First-principles data

formula & space group & system & functional & calculated bandgap energy [eV] & experiment \\
\hline
W3S3TeSe2 & Cm & - & r2SCAN+D3(BJ) & 0.9 & - \\
PtPdNi2Si3Ge & Pm, monoclinic & - & SCAN & 0.0 & - \\
AlGa7P7Sb & Cm, monoclinic & - & HSE06@PBE & 1.0 & - \\
VTaO4 & Cmmm & - & PBE & 0.0 & - \\
FeNiB & Ima2, orthorhombic & (010) face, 10.0 Å thick film & r2SCAN & 0.0 & - \\
YLuTa2O8 & C2, monoclinic & - & HSE06 & 5.6 & - \\
InGa3Se4 & P21/m & - & r2SCAN+D3(BJ) & 1.2 & - \\
AlInN2 & Cm, monoclinic & - & LDA & 1.6 & Al0.5In0.5N (alloy, wurtzite, P63mc): optical gap 2.56 eV (film, sputtered on sapphire, degenerate n-type 10^20-10^21 cm-3, Burstein-Moss shifted) \\
BaAlSi & P-6m2 & (11-20) surface, 4.3 Å film & PBEsol & 0.0 & - \\
Hf4TlSn2 & Cmmm, orthorhombic & - & PBEsol & 0.0 & - \\
MgZn3S2Se2 & P3m1, trigonal & (11-20) face, 3.9 Å thick film & HSE06@PBE & 4.1 & - \\
2H-SnS2 & P-3m1, trigonal & - & HSE06 & 2.1 & band gap 2.2 eV (2H, indirect) \\
Ca3Au & Pnma, orthorhombic & (010) face, 14.6 Å thick film & r2SCAN & 0.0 & - \\
InAlSb2 & P-4m2 & - & r2SCANh & 1.2 & - \\
wurtzite CdSe & - & (11-20) face, 8.6 Å thick film & HSE06@PBE & 2.4 & bulk CdSe (hexagonal, P63mc): band gap 1.7 eV \\
TiF2Br2 & Cmmm, orthorhombic & - & optB88-vdW & 0.4 & - \\
ScTlSe2 & R-3m, rhombohedral & - & PBEsol & 0.3 & - \\
PdSeS & P21/c & (010) surface, 8.6 Å film & PBEsol & 0.0 & bulk PdSeS (alloy, Pbca): band gap 0.65 eV \\
WMoGe2Si2 & Cmmm, orthorhombic & (100) face, 9.3 Å thick film & r2SCAN & 0.0 & - \\
SnGeO4 & Cmmm, orthorhombic & - & PBE+D3(BJ) & 0.8 & - \\
PbTa3C2Ge2 & Cmm2, orthorhombic & - & SCAN & 0.0 & - \\
KMgBi & P4/nmm, tetragonal & (100) face, 12.2 Å thick film & HSE06@PBE & 0.9 & bulk KMgBi (P4/nmm): band gap 0.02 eV (single crystal, 5.2 K, scanning tunnelling spectroscopy) \\
AlGaN2 & P3m1 & (11-20) surface, 4.8 Å film & HSE06@PBE & 2.7 & - \\
CaCdBr4 & P2/m, monoclinic & 2D slab, 3-layer stack & LDA & 3.1 & - \\